DFT-r2SCAN gives wurtzite Si0.5Ge0.5 (+2.4% (0001) biaxial strain, out-of-plane dimension fixed) a mean nearest-neighbour distance of 2.430 angstrom, a shortest center-to-vertex distance in the Ge coordination polyhedron of 2.430 angstrom and a distance from Ge to its farthest first-shell neighbor of 2.441 angstrom. DFT-PBEsol predicts that Rb2MgGeTe4 (space group I-42m, No. 121) ((100) plane strained biaxially by -1.6%) has a lowest zone-center optical phonon frequency (negative if imaginary) of 40.83 cm⁻¹. DFT-HSE06 predicts that BaAgAuF6 (space group C2, No. 5) (under +4.5% shear between [001] and [010]) (remark: without LO-TO splitting) has a highest Γ-point phonon frequency of 627 cm⁻¹. In experiments on Y2O3 (Ia-3), the highest zone-centre phonon is 592 cm⁻¹ (powder, Raman). DFT-r2SCAN predicts that hexagonal yttrium oxide (space group P-3m1, No. 164) (remark: without LO-TO splitting) has a highest Γ-point phonon frequency of 504 cm⁻¹. EAM (force field) gives PtPd2Al (space group I4/mcm, No. 140) (remark: doubtful) a C44 of 73.23 GPa, a VRH Poisson's ratio of 0.376, a longitudinal acoustic velocity (polycrystalline average) of 4.755 km s⁻¹, a transverse elastic wave velocity in the polycrystal of 2.118 km s⁻¹ and a Debye temperature derived from elastic moduli of 289.1 K. DFT-HSE06 predicts that ordered Mg0.25Hg0.25Zn0.5Te0.25Se0.75 (space group Cm, No. 8) has a theoretical energy gap of 1.73 eV. r²SCAN+SOC gives Heusler HfCu2Al (space group Fm-3m, No. 225) a N(E) within ~0.2 eV of EF of 0.282 states/eV per atom and a mean magnitude of the group velocity on the Fermi surface of 8.154 10⁵ m/s. As measured, BeH2 (Ibam) has a volume of 8.09 Å³/atom (diffraction). DFT-r2SCAN gives beryllium hydride (space group I-42d, No. 122) a mean atomic volume of 8.1 Å3/atom.